Calculated properties

Ba2TaSbO6 (space group R3)
functional: DFT-r2SCAN
remark: without LO-TO splitting
highest optical phonon frequency at Γ: 804 cm^-1

zircon scandium vanadate
functional: DFT-PBEsol
remark: without LO-TO splitting
highest optical phonon frequency at Γ: 923 cm^-1
observed: highest zone-centre phonon = 914.2 cm⁻¹ (powder, Raman)

NaTcSiO6 (space group F-43m)
functional: DFT-r2SCAN
remark: without LO-TO splitting
highest optical phonon frequency at Γ: 978 cm^-1

Li2Sr2SbP (space group P-6m2)
functional: r2SCAN+rVV10
remark: without LO-TO splitting
highest optical phonon frequency at Γ: 434 cm^-1

KBrO3 (space group R3m)
functional: DFT-r2SCAN
remark: without LO-TO splitting
highest optical phonon frequency at Γ: 800 cm^-1

RbBiSbF7 (space group P21)
functional: DFT-r2SCAN
remark: without LO-TO splitting
highest optical phonon frequency at Γ: 537 cm^-1

Na2Mg3Cl8 (space group R-3m)
functional: DFT-r2SCAN
remark: without LO-TO splitting
highest optical phonon frequency at Γ: 337 cm^-1

Tl2HfF6 (space group R3m)
functional: DFT-r2SCAN
remark: without LO-TO splitting
highest optical phonon frequency at Γ: 596 cm^-1

Cs2PdI6 (space group I4/mmm)
functional: r2SCAN+rVV10
remark: without LO-TO splitting
highest optical phonon frequency at Γ: 208 cm^-1

Rb3LuGe3O9 (space group P212121)
functional: DFT-r2SCAN
remark: without LO-TO splitting
highest optical phonon frequency at Γ: 925 cm^-1

CaPb2Br6 (space group Immm)
functional: DFT-r2SCAN
remark: without LO-TO splitting
highest optical phonon frequency at Γ: 138 cm^-1

Li3TlHgTe3 (space group Pmm2)
functional: r2SCAN+rVV10
remark: without LO-TO splitting
highest optical phonon frequency at Γ: 347 cm^-1

Sr4BN3F2 (space group R-3m)
functional: r2SCAN+rVV10
remark: without LO-TO splitting
highest optical phonon frequency at Γ: 1823 cm^-1

LaBiAl2O6 (space group R3)
functional: DFT-HSE06
remark: without LO-TO splitting
highest optical phonon frequency at Γ: 761 cm^-1

lithium tetraiodoaluminate (LiAlI4) (space group Pc)
functional: r2SCAN+rVV10
remark: without LO-TO splitting
highest optical phonon frequency at Γ: 346 cm^-1

Hg2As3F (space group C2/c)
functional: r2SCAN+rVV10
remark: without LO-TO splitting
highest optical phonon frequency at Γ: 261 cm^-1

KTa3O5F6 (space group P-6)
functional: DFT-r2SCAN
remark: without LO-TO splitting
highest optical phonon frequency at Γ: 921 cm^-1

Na2LiI3 (space group Cmc21)
functional: r2SCAN+rVV10
remark: without LO-TO splitting
highest optical phonon frequency at Γ: 284 cm^-1

bismuthinite (bismuth sulfide)
functional: r2SCAN+rVV10
remark: without LO-TO splitting
highest optical phonon frequency at Γ: 305 cm^-1

La2Zr3O9 (space group P-1)
functional: DFT-r2SCAN
remark: without LO-TO splitting
highest optical phonon frequency at Γ: 742 cm^-1

Ba2LaN2Cl (space group Pc)
functional: r2SCAN+rVV10
remark: without LO-TO splitting
highest optical phonon frequency at Γ: 471 cm^-1

ordered Na0.5Li2.5As (space group R-3m)
functional: DFT-r2SCAN
remark: without LO-TO splitting
highest optical phonon frequency at Γ: 445 cm^-1

PbCdGeS4 (space group I-4)
functional: r2SCAN+rVV10
remark: without LO-TO splitting
highest optical phonon frequency at Γ: 390 cm^-1

uranium trioxide (UO3) (space group Pm-3m)
functional: r2SCAN+rVV10
remark: without LO-TO splitting
highest optical phonon frequency at Γ: 454 cm^-1

yttrium oxybromide (YOBr) (space group P4/nmm)
functional: r2SCAN+D4
remark: without LO-TO splitting
highest optical phonon frequency at Γ: 545 cm^-1

lithium monoarsenide (LiAs) (space group P212121)
functional: DFT-r2SCAN
remark: without LO-TO splitting
highest optical phonon frequency at Γ: 337 cm^-1

NaAuSe (space group I4/mmm)
functional: r2SCAN+rVV10
remark: without LO-TO splitting
highest optical phonon frequency at Γ: 236 cm^-1

sodium bismuth sulfide (NaBiS2) (space group C2/c)
functional: DFT-r2SCAN
remark: without LO-TO splitting
highest optical phonon frequency at Γ: 232 cm^-1

AgYTe2 (space group P-421m)
functional: DFT-r2SCAN
remark: without LO-TO splitting
highest optical phonon frequency at Γ: 158 cm^-1

barium orthotitanate (Ba2TiO4) (space group Cmcm)
functional: DFT-r2SCAN
remark: without LO-TO splitting
highest optical phonon frequency at Γ: 594 cm^-1

DySCl (space group Pmmn)
functional: r2SCAN+D4
remark: without LO-TO splitting
highest optical phonon frequency at Γ: 314 cm^-1

NaPF6 (space group Fm-3m)
functional: r2SCAN+rVV10
remark: without LO-TO splitting
highest optical phonon frequency at Γ: 823 cm^-1